TiSeS4 [P2/m] (-3.6% biaxial strain in the (100) plane, other dimensions held) was studied in r2SCAN+D3(BJ), where its calculated band gap equals 0.60 eV.
Na5CuO2Te [P4/mmm] (+3.6% shear strain between [100] and [001]) was studied in DFT-HSE06, where its calculated band gap equals 2.71 eV.
Within DFT-HSE06, SnCdSSe [P2/m] is found to have a calculated band gap of 0.45 eV.
Within r2SCAN+rVV10, Ru2CoCu5 [P3m1] is found to have a calculated band gap of 0.00 eV.
Ag2MgSiO4 [I-4] (at 6 GPa) was studied in DFT-HSE06, where its calculated band gap equals 2.40 eV.
P4S9 [P21/c] (+1% uniaxial strain along [100]) was studied in r2SCAN+D4, where its calculated band gap equals 2.86 eV.
C4H8N2O4 [C2/m] (+2.4% shear strain between [100] and [010]) was studied in DD-RSH-CAM, where its calculated band gap equals 7.12 eV.
Within DFT-HSE06, PbSnO3 [R-3] (+4.5% uniaxial strain along [1-100], other dimensions held) is found to have a calculated band gap of 4.00 eV. As measured, unstrained PbSnO3 (Fd-3m) has a band gap of 2.8 eV (powder, UV-vis diffuse reflectance).
Within DFT-HSE06, FrCrS2 [R-3m] (spins up-up-down-down) is found to have a calculated band gap of 2.19 eV.
Ge2Bi2Te5 [P1] (P1 order with 61% unlike pairs) was studied in v2-sregTM, where its calculated band gap equals 0.53 eV.
BaCaAsBr [R-3m] was studied in DD-r2SCANH, where its calculated band gap equals 3.40 eV.
Within DFT-PBEsol, Mg3Hg4Se2Te5 [R3m] is found to have a calculated band gap of 0.00 eV.
Within SCAN, In6Rh2Pt [P-3m1] is found to have a calculated band gap of 0.00 eV.
C10H4N2S2 [P21/c] was studied in r2SCAN+D3(BJ), where its calculated band gap equals 1.99 eV.
Within DFT-HSE06, ordered SrPb2I5.5Br0.5 [Pm] is found to have a calculated band gap of 3.01 eV.
ordered La2Sn0.5Si0.5Ge2 [P4/m] was studied in DFT-PBEsol, where its calculated band gap equals 0.00 eV.
Mn2NiSn3 [Cmmm] was studied in BEEF-vdW, where its calculated band gap equals 0.00 eV.
PdCoNi2Ge2 [P-6m2] was studied in rVV10, where its calculated band gap equals 0.00 eV.
TaCo4Au [F-43m] (spins ferromagnetic) was studied in DFT-HSE06, where its calculated band gap equals 0.00 eV.
Within r2SCAN+rVV10, NbMoSe5 [P21/m] is found to have a calculated band gap of 0.00 eV.
LiVO3 [R-3] was studied in DFT-PBEsol, where its calculated band gap equals 2.58 eV. As measured, LiVO3 (C2/c) has a band gap of 3.1 eV (powder, 295 K, diffuse reflectance).
Within DFT-PBEsol, NiAs-type TiTe [P63/mmc] (at 1.5 GPa) is found to have a calculated band gap of 0.00 eV.
Within HSE06+D3(BJ), α-nitrogen (N) (-2.4% uniaxial strain along [110]) is found to have a calculated band gap of 9.35 eV. As measured, N2 (Pa-3) has an optical gap of 8.5 eV (film, 6 K, VUV absorption).
CdAl2O4 [Imma] (+4.5% biaxial strain in the (001) plane, other dimensions held) was studied in DSH, where its calculated band gap equals 4.65 eV.
ScLiAlSn [Pmmm] (on the lattice of ScAgAlSn) was studied in DFT-HSE06, where its calculated band gap equals 0.00 eV.
Cs2LiCrH6 [P-3m1] (spins alternating (10-10) planes) was studied in ωB97X, where its calculated band gap equals 9.67 eV.
Within DFT-HSE06, Pt5Si [P-62m] is found to have a calculated band gap of 0.00 eV.
Within rVV10, CaH2S2 [P-3m1] is found to have a calculated band gap of 3.19 eV.
monoclinic AlNbO4 [C2/m] (+0.75% uniaxial strain along [010]) was studied in PBEsol+DMFT, where its calculated band gap equals 4.88 eV.
MgLi2SnSe4 [I-4] was studied in MN15, where its calculated band gap equals 3.99 eV. Measurements on MgLi2SnSe4 (orthorhombic diamond-like, Pmn21) find a band gap of 2.62 eV (powder, 300 K, UV-vis-NIR diffuse reflectance).
Within DFT-HSE06, Gd3Se2F4 [I4/mmm] (on the lattice of Gd3S2F4) is found to have a calculated band gap of 0.00 eV.
Within DFT-HSE06, BaPb2Te3 [P-3m1] is found to have a calculated band gap of 1.79 eV.